Computed values

When Ga3Ge2Nd3O10S3 (No. 190) (using the r²SCAN-relaxed structure) is calculated with B3LYP (remark: 4f levels left out), the calculated bandgap is 4.90 eV.
We ran r²SCANh on Ag7PbP3S12 (P21/c) and found that its calculated bandgap is 2.70 eV. Experiment gives Ag7PbP3S12 (monoclinic) a band gap of 2.09 eV.
We ran B3LYP on CdCr2S4 thiospinel and found that its calculated bandgap is 2.31 eV. In experiments on it, the optical gap is 1.6 eV (spinel, 300 K, approximate).
When CdCsTe3Tm (No. 63) (using the r2SCAN-rVV10 relaxed structure) is calculated with B3LYP (remark: 4f levels left out), the calculated bandgap is 2.65 eV. When it is measured, the band gap is 2.01 eV (orthorhombic).
When half-Heusler PtSbY is calculated with r²SCAN0, the calculated bandgap is 1.55 eV. As measured, it has a band gap of 0.16 eV (high-temperature resistivity).
When Cl3Ta (No. 12) is calculated with HSE06+D3, the calculated bandgap is 1.21 eV.
When EuMg2Sb2 (P-3m1) (on the r2SCAN+rVV10 structure) is calculated with PBEsol with Hubbard-I f levels (remark: probably, if the other bands' is wider than in PBEsol), the calculated bandgap is 1.70 eV.
We ran HSE06+D3 on Cs2HgSe2 (No. 55) and found that its calculated bandgap is 2.87 eV. As measured, Cs2HgSe2 (Pbam) has an optical gap of 3.0 eV (at an unstated temperature, by diffuse reflectance, on a powder).
When yellow-phase CsI3Sn is calculated with r²SCAN0, the calculated bandgap is 3.56 eV.
We ran vdW-DF3-opt2 on RhSb3 (Im-3) and found that its calculated bandgap is 0.00 eV.
When low-temperature argyrodite Ag8Se6Sn (using the r²SCAN-relaxed structure) is calculated with HSE06 with spin-orbit coupling (remark: it relaxed far from the starting structure), the calculated bandgap is 0.79 eV. As measured, it has a band gap of 0.82 eV.
We ran an optimally tuned hybrid with spin-orbit coupling on zincblende AlAs (using the r²SCAN-relaxed structure) and found that its calculated bandgap is 2.28 eV. Experiment gives it a band gap of 2.16 eV (approximate).
We ran MS2 on LiLuF4 (I41/a) and found that its calculated bandgap is 7.46 eV. In the lab, it shows a band gap of 10.4 eV (scheelite, single crystal).
When cubic SrTiO3 (Pm-3m) is calculated with rev-vdW-DF2, the calculated bandgap is 1.85 eV. Measurements on it find a band gap of 3.2 eV (bulk).
We ran an optimally tuned hybrid with spin-orbit coupling on Ba2YInSe5 (Cmc21) (on the r2SCAN+rVV10 structure) and found that its calculated bandgap is 2.52 eV. In experiments on Ba2YInSe5 (Cmc21), the band gap is 2.31 eV (powder, diffuse reflectance).
We ran TASK on lacunar spinel GaSe8V4 (No. 216) (using the r²SCAN-relaxed structure) and found that its calculated bandgap is 0.00 eV. Experiment gives it a band gap of 0.17 eV (cubic lacunar spinel, single crystal, 300 K, infrared reflectivity).